Crystal  Space group  System  Functional  Remark  Result  experimental value
Lu2YSc3O9  P3m1  +3% biaxial strain in the (0001) plane  r²SCAN  -  electron effective mass 1.53 m₀  -
LiZnAuSn  F-43m  -  r²SCAN  -  D(E) averaged from about 0.2 eV below to about 0.2 eV above E_F 0.216 states/eV per atom  -
ZrSiS (zirconium silicon sulfide)  P4/nmm  -  PBEsol  -  ΔE_f -1.3 eV per atom  -
MgO (magnesium oxide)  -  +1.2% equibiaxial strain in (111)  PBE  -  cell parameter a 4.275 Å; volumetric mass density 3.426 g/cm3; average distance from each atom to its closest neighbor 2.138 Å; min. Mg–1NN distance 2.138 Å; d_max from Mg to its first coordination shell 2.138 Å; out-of-plane strain normal to (111) -0.398 %  unstrained MgO (magnesia, Fm-3m): density 3.58 g/cm³; unstrained MgO (periclase, Fm-3m): a = 4.212 Å
SiC (silicon carbide)  Amm2  -  r²SCAN  -  D(E) averaged from about 0.2 eV below to about 0.2 eV above E_F 0.164 states/eV per atom  -
Pb2NbTiO6  P4/mmm  -  LDA  -  D(E) averaged from about 0.2 eV below to about 0.2 eV above E_F 0.255 states/eV per atom; maximum spin magnetic moment on a single atom 0.001 μB  -
AgAlO2 (silver aluminate)  P4/mmm  -  vdW-DF-cx  doubtful  D(E) averaged from about 0.2 eV below to about 0.2 eV above E_F 0.148 states/eV per atom  -
ZrVCl6  Fm-3m  -  PBE  not the ground state; without LO-TO splitting  ω_max(Γ) 362 cm^-1  -
SbCoNi2O6  R3  -  r²SCAN  -  magnetic moment per atom 0.0 μB per atom  -
BeCd2HgS4  Pm  -  PET-OMAD-S (machine-learned potential)  -  bulk elastic modulus 64 GPa  -
HfZrMoN3  P3m1  -  PBE  -  D(E) averaged from about 0.4 eV below to about 0.4 eV above E_F 0.317 states/eV per atom  -
1T-NiTe2  P-3m1  -  LDA  -  D(E) averaged from about 0.2 eV below to about 0.2 eV above E_F 0.564 states/eV per atom; mean Fermi speed 5.761 10⁵ m/s  -
NaLiTaNbO6  R3  -  PBEsol  -  hole conductivity effective mass (directional harmonic mean) 2.307 m₀; shear modulus (VRH average) 65.83 GPa; aggregate Young's modulus Y (VRH) 163.8 GPa; C11 199.9 GPa; C12 47.80 GPa  -
Ga2AlN3  P6_3mc  -  PBE  -  ε_s 10  -
In2NAs  P3m1  -  PBE+D3  -  D(E) averaged from about 0.2 eV below to about 0.2 eV above E_F 0.198 states/eV per atom  -
MnFePt4Al2  R-3m  -  PBE  -  D(E) averaged from about 0.2 eV below to about 0.2 eV above E_F 0.710 states/eV per atom; DOS spin polarization near E_F -42.00 %; maximum spin magnetic moment on a single atom 3.663 μB  -
wurtzite HgS  P63mc  -  PBEsol0  -  theoretical minimum vertical band gap 0.904 eV  HgS (α (cinnabar, hexagonal), P3121): band gap 2.0 eV
AuInCl4  C2/m  -  LDA (VWN)  -  theoretical minimum vertical band gap 0.771 eV  -
Y2GaScN4  P3m1  at p = 3 GPa  PET-MAD-S 1.6 (machine-learned potential)  -  cell volume per atom 15 A^3/atom  -
PbSrTi2O6  P4mm  -  PBE  -  lowest optical phonon frequency at Γ (imaginary shown as negative) -48.74 cm^-1; relative permittivity ε_r (electronic contribution, averaged over directions) 6.541; static refractive index n(0) averaged over directions 2.558; Δn (n_e − n_o) -0.182  Pb0.5Sr0.5TiO3 (alloy): refractive index 2.27 (film, at 532 nm)
InGa2As3  Imm2  under uniaxial strain of +4.5% in the [001] direction  PBE  without LO-TO splitting  ω_max(Γ) 240 cm^-1  -
Fe3Se4 (triiron tetraselenide)  C2/m  -  WC  -  magnetic moment per atom 0.5 μB per atom  saturation moment per atom 0.1671 μB (powder, experimental value quoted from Tewari 2020)
Au  Fm-3m  +0.8% uniaxial strain along [001]  r2SCAN+D3(BJ)  -  D(E) averaged from about 0.2 eV below to about 0.2 eV above E_F 0.269 states/eV per atom; mean Fermi speed 14.34 10⁵ m/s; total energy per atom referenced to zero strain 0.121 meV/atom; applied uniaxial stress (σ > 0 for tension) 0.321 GPa  -
HfZrTi2Mo2N6  Pm  -2% equibiaxial strain in (001)  PET-OMAD-S (machine-learned potential)  -  total energy per atom referenced to zero strain 9.538 meV/atom; average in-plane stress (tensile positive) -7.534 GPa  -